- La3 O6 Y1 (space group No. 156), (0001)-plane biaxial strain: +1%, cell clamped out of plane: HSEsol calculated E_gap 5.32 eV
- Bi1 Cl1 Te1 (space group No. 186), uniaxial [0001] strain of -0.75%: HSEsol calculated E_gap 1.67 eV [expt.: unstrained Bi1 Cl1 Te1 (polar hexagonal layered, P63mc): band gap 0.7 eV (optical spectroscopy)]